Compound	Symmetry	Method	Result	experiment
hexagonal zinc telluride	P6₃mc	PET-MAD-S 1.6+D3(BJ) (machine-learned potential)	mean lattice thermal conductivity at 300 K 27.88 W/(m K); lattice thermal conductivity across the c axis at 300 K 27.30 W/(m K); lattice thermal conductivity along the c axis at 300 K 29.02 W/(m K); mean lattice thermal conductivity at 300 K with a single isotope of each element 29.19 W/(m K)	ZnTe (F-43m): thermal conductivity 0.18 W/(cm K), or 18 W/(m K) (300 K, lattice part), thermal conductivity 13.21 W/(m K) (295 K, photopyroelectric diffusivity and effusivity); ZnTe (cubic, F-43m): thermal conductivity 0.18 W/(cm K) (300 K)
TlInCl₃	R3	PBEsol	mean electronic relative permittivity 4.288; long-wavelength refractive index (mean over directions) 2.071	-